Simulation summary

Mo2N6Nb3Zr (P3m1, trigonal), +2.4% biaxial strain in the (0001) plane
functional: PBE
a-axis length: 3.007 Å
lattice parameter c: 17.26 Å
mass per unit volume: 7.939 g/cm3
mean distance to the closest neighbouring atom: 2.237 Å
minimum first-shell coordination distance d_min of Nb: 2.228 Å
longest Nb–neighbour distance in the first coordination sphere: 2.272 Å

MoN2W (P-3m1, trigonal), +1% biaxial strain in the (0001) plane
functional: PBE
a-axis length: 2.887 Å
lattice parameter c: 5.709 Å
mass per unit volume: 12.40 g/cm3
mean distance to the closest neighbouring atom: 2.191 Å
minimum first-shell coordination distance d_min of Mo: 2.202 Å
longest Mo–neighbour distance in the first coordination sphere: 2.202 Å

Ge2VSbTe5 (P3m1), -0.8% biaxial strain in the (0001) plane
functional: rev-vdW-DF2
a-axis length: 4.127 Å
lattice parameter c: 16.79 Å
mass per unit volume: 6.410 g/cm3
mean distance to the closest neighbouring atom: 2.867 Å
minimum first-shell coordination distance d_min of Te: 2.757 Å
longest Te–neighbour distance in the first coordination sphere: 3.082 Å

HfSSe3Sn (P3m1, trigonal), -3% biaxial strain in the (0001) plane
functional: PBE+D3(BJ)
a-axis length: 3.630 Å
lattice parameter c: 12.25 Å
mass per unit volume: 6.727 g/cm3
mean distance to the closest neighbouring atom: 2.624 Å
minimum first-shell coordination distance d_min of S: 2.529 Å
longest S–neighbour distance in the first coordination sphere: 2.529 Å

BrCu2Sb (P3m1, trigonal), at 1 GPa
functional: PBE+D3(BJ)
a-axis length: 3.971 Å
lattice parameter c: 19.95 Å
mass per unit volume: 6.011 g/cm3
mean distance to the closest neighbouring atom: 2.449 Å
minimum first-shell coordination distance d_min of Cu: 2.372 Å
longest Cu–neighbour distance in the first coordination sphere: 2.996 Å

Mo2SSe2Te (Cm, monoclinic), at 1 GPa
functional: PBE+D3(BJ)
a-axis length: 26.02 Å
b: 3.285 Å
lattice parameter c: 5.683 Å
mass per unit volume: 7.138 g/cm3
mean distance to the closest neighbouring atom: 2.516 Å
minimum first-shell coordination distance d_min of Mo: 2.414 Å

hexagonal InNi2
functional: PBEsol
a-axis length: 4.245 Å
lattice parameter c: 5.159 Å
mass per unit volume: 9.579 g/cm3
mean distance to the closest neighbouring atom: 2.494 Å
experiment: a = 4.265, c = 5.163 Å (diffraction)

Ca2P (R-3m), -0.5% biaxial strain in the (0001) plane
functional: r2SCAN+D3(BJ)
a-axis length: 4.176 Å
lattice parameter c: 20.26 Å
mass per unit volume: 1.809 g/cm3
mean distance to the closest neighbouring atom: 2.817 Å
minimum first-shell coordination distance d_min of P: 2.817 Å
longest P–neighbour distance in the first coordination sphere: 2.817 Å

BiGe2S5V (P3m1, trigonal)
functional: rVV10
a-axis length: 3.848 Å
lattice parameter c: 15.27 Å
mass per unit volume: 4.796 g/cm3
mean distance to the closest neighbouring atom: 2.638 Å
minimum first-shell coordination distance d_min of Ge: 2.698 Å
longest Ge–neighbour distance in the first coordination sphere: 2.778 Å

α-Br3CsPb, -1.6% uniaxial strain along [111]
functional: PBEsol
a-axis length: 5.874 Å
mass per unit volume: 4.753 g/cm3
mean distance to the closest neighbouring atom: 3.174 Å
minimum first-shell coordination distance d_min of Pb: 2.937 Å
longest Pb–neighbour distance in the first coordination sphere: 2.937 Å
⟨ε⊥⟩: 0.663 %
experiment: unstrained Br3CsPb (orthorhombic, Pnma): density = 4.86 g/cm³; unstrained Br3CsPb (perovskite, Pm-3m): a = 5.874 Å (high-temperature form)

Al3InO6 (Cm, monoclinic), +0.5% biaxial strain in the (001) plane
functional: PBE
a-axis length: 12.47 Å
b: 3.085 Å
lattice parameter c: 5.848 Å
mass per unit volume: 4.419 g/cm3
mean distance to the closest neighbouring atom: 1.835 Å
minimum first-shell coordination distance d_min of O: 1.757 Å

Ga2NP (Pm, monoclinic)
functional: PBEsol
a-axis length: 6.079 Å
b: 3.503 Å
lattice parameter c: 11.59 Å
mass per unit volume: 4.963 g/cm3
mean distance to the closest neighbouring atom: 2.076 Å
β (conventional cell): 90.17 degrees

AsGa2Sb (P-4m2, tetragonal)
functional: PBE
a-axis length: 4.241 Å
lattice parameter c: 11.94 Å
mass per unit volume: 5.201 g/cm3
mean distance to the closest neighbouring atom: 2.578 Å

LaNi3 (R-3m, rhombohedral), -1% biaxial strain in the (0001) plane
functional: PBEsol
a-axis length: 4.917 Å
lattice parameter c: 24.86 Å
mass per unit volume: 9.046 g/cm3
mean distance to the closest neighbouring atom: 2.550 Å
minimum first-shell coordination distance d_min of La: 2.839 Å
longest La–neighbour distance in the first coordination sphere: 3.425 Å
experiment: unstrained LaNi3 (hexagonal, R-3m): a = 5.083, c = 25.09 Å

CrTaAs2Cl2 (P-6m2)
functional: rev-vdW-DF2
a-axis length: 3.094 Å
lattice parameter c: 27.24 Å
mass per unit volume: 6.670 g/cm3
mean distance to the closest neighbouring atom: 2.499 Å

CrPtTe4 (P2/m)
functional: rev-vdW-DF2
a-axis length: 5.585 Å
b: 3.992 Å
lattice parameter c: 6.859 Å
mass per unit volume: 8.226 g/cm3
mean distance to the closest neighbouring atom: 2.700 Å
β (conventional cell): 90.20 degrees